Computed values

BaCa2Zn2CdIn [#160] was studied in optB88-vdW, where its cell volume per atom equals 28.9 Å3/atom.
Experiment gives C18H14O2S2 (P-1) at ambient pressure a volume of 10.94 Å³/atom (293 K, diffraction). C18H14O2S2 [#2] (pressure: 1 GPa) was studied in r²SCAN+D3(BJ), where its cell volume per atom equals 9.5 Å3/atom.
Within DFT (PBEsol), Pb6S2SeTe3 [#12] (biaxial ε∥ = +0.75%, (001) plane) is found to have a cell volume per atom of 30.0 Å3/atom.
Within PET-OMat-S (machine-learned potential), barium niobium iron sulfide (Ba3NbFe2S9) [#164] (pressure: 0.5 GPa) is found to have a cell volume per atom of 22.1 Å3/atom.
C4H5Cl3O3 [#2] (pressure: 6 GPa) was studied in rVV10, where its cell volume per atom equals 9.9 Å3/atom.
As measured, unstrained LuVO4 (I41/amd) has a volume of 12.80 Å³/atom (298 K, diffraction). Within DFT (PBEsol), zircon-type LuVO4 [#141] (biaxial ε∥ = +3%, (001) plane) is found to have a cell volume per atom of 13.3 Å3/atom.
Within r2SCAN meta-GGA, LiMgLa2Rh2Si4 [#21] is found to have a cell volume per atom of 18.4 Å3/atom.
Y6CAs2S3 [#12] was studied in SG4, where its cell volume per atom equals 20.9 Å3/atom.
Within DFT (PBEsol), magnesium titanium tantalum oxide (MgTi2TaO6) [#146] (biaxial ε∥ = -0.8%, (0001) plane) is found to have a cell volume per atom of 10.4 Å3/atom.
the Nb-Co-Pt compound NbCo4Pt [#216] (biaxial ε∥ = -1.5%, (001) plane) was studied in DFT (PBEsol), where its cell volume per atom equals 11.8 Å3/atom.
As measured, unstrained C7H7ClO4 (P-1) has a volume of 10.36 Å³/atom (120 K, diffraction). C7H7ClO4 [#2] (biaxial ε∥ = +3%, (010) plane) was studied in PET-OMat-S+D3(BJ) (machine-learned potential), where its cell volume per atom equals 10.5 Å3/atom.
Within SG4, the Lu-Pt-Al compound LuPt2Al2 [#129] (uniaxial strain ∥ [110]: -1%) is found to have a cell volume per atom of 17.5 Å3/atom.
C2I4O2Pt2 [#15] (biaxial ε∥ = -1.6%, (010) plane) was studied in rVV10, where its cell volume per atom equals 28.0 Å3/atom.
TaMoSi3C5 [#156] was studied in r2SCAN meta-GGA, where its cell volume per atom equals 11.6 Å3/atom.
Within DFT (PBEsol), the Cr-Co-Pt compound CrCoPt6 [#99] is found to have a cell volume per atom of 14.2 Å3/atom.
Co6CuAg [Pmm2] (at 5 GPa) was studied in DFT (PBEsol), where its cell volume per atom equals 11.1 Å3/atom.
scandium carbide (Sc4C3) [#220] was studied in r2SCAN meta-GGA, where its cell volume per atom equals 13.4 Å3/atom.
ordered GaTe0.5S0.5 [#123] was studied in WC, where its cell volume per atom equals 21.8 Å3/atom.
NiCo6Ge [P-6m2] (-1.5% biaxial strain in the (0001) plane) was studied in vdW-DF2, where its cell volume per atom equals 11.7 Å3/atom.
Within r2SCAN meta-GGA, Ca3CoC4 [C2/m] is found to have a cell volume per atom of 15.3 Å3/atom.
Within SevenNet-l3i5 (machine-learned potential), the Ti-Co-Cu-Al compound Ti2CoCuAl4 [#166] (biaxial ε∥ = -1%, (11-20) plane) is found to have a cell volume per atom of 13.9 Å3/atom.
Within DFT (PBEsol), strontium magnesium germanide (SrMg4Ge3) [#123] is found to have a cell volume per atom of 22.3 Å3/atom.
Experimentally, Rb2SnCl6 (Fm-3m) has a volume of 28.94 Å³/atom (diffraction). vacancy-ordered double perovskite Rb2SnCl6 [Fm-3m] was studied in WC, where its cell volume per atom equals 27.5 Å3/atom.
Within DFT (PBEsol), rubidium sodium silver oxide (RbNa2AgO2) [#139] is found to have a cell volume per atom of 18.0 Å3/atom.
Within PET-OMat-S (machine-learned potential), Sc4SiPS2 [Cmme] is found to have a cell volume per atom of 18.7 Å3/atom.
hafnium cobalt germanide (HfCo4Ge6) [#121] (uniaxial strain ∥ [110]: +1%) was studied in r2SCAN meta-GGA, where its cell volume per atom equals 14.6 Å3/atom.
SiGe2 [#20] was studied in GFN1-xTB (tight binding), where its cell volume per atom equals 21.6 Å3/atom.
Within DFT (PBEsol), the Ni-Au-Cu-Sn compound Ni2AuCu6Sn3 [#44] (pressure: 20 GPa) is found to have a cell volume per atom of 12.6 Å3/atom.
Within HSE06 hybrid DFT, Li2AuTaSe2S2 [#42] is found to have a cell volume per atom of 23.5 Å3/atom.
indium gallium nitride (InGa6N7) [#160] was studied in DFT (PBEsol), where its cell volume per atom equals 11.9 Å3/atom.
Within rVV10, C6H12N2PdS4 [#2] (biaxial ε∥ = -1%, (100) plane) is found to have a cell volume per atom of 11.0 Å3/atom.
the Au-Ni compound Au7Ni3 [#12] was studied in DFT (PBEsol), where its cell volume per atom equals 15.0 Å3/atom.